First-principles data

Calculations on Ti2CoAl (space group F-43m) with WC yield a formation energy of -0.28 eV per atom.
Calculations on MgZrIrCo (space group F-43m) ((110) in-plane biaxial strain of +3%, no out-of-plane cell relaxation) with HSE12 yield a calculated band gap of 0.00 eV.
With DFT-r2SCAN, we obtain for ScGaAlN3 (space group P3m1) a lattice constant a of 3.026 Å, a lattice constant c of 7.346 Å, a density of 5.234 g/cm³, a mean distance to the nearest neighbour of 2.109 Å, a shortest distance from Al to its first shell of neighbours of 2.080 Å and a longest distance from Al to its first shell of neighbours of 2.082 Å.
Calculations on Ir2InGa (space group P4/mmm) with vdW-DF-cx yield a formation energy of -0.22 eV per atom.
Experiment gives Ni3Sn (Pm-3m) a volume of 13.03 Å³/atom (diffraction). With SevenNet-0 (machine-learned potential), we obtain for L12 Ni3Sn (space group Pm-3m) a volume of 12.9 Å³ per atom.
Calculations on SrAl2As2 (space group P6_3/mmc) with DFT-HSE06 yield a calculated band gap of 0.69 eV.
Calculations on HfAuCu4 (space group F-43m) (under 2 GPa pressure) with r2SCAN+SOC yield a volume of 13.4 Å³ per atom.
Calculations on Rb2PdF2Br2 (space group Pmm2) (constrained to the Rb2PdF2Cl2 lattice) with DFT-r2SCAN yield a mean distance to the nearest neighbour of 2.371 Å and a mean distance from the Br site to its first shell of neighbours of 2.379 Å.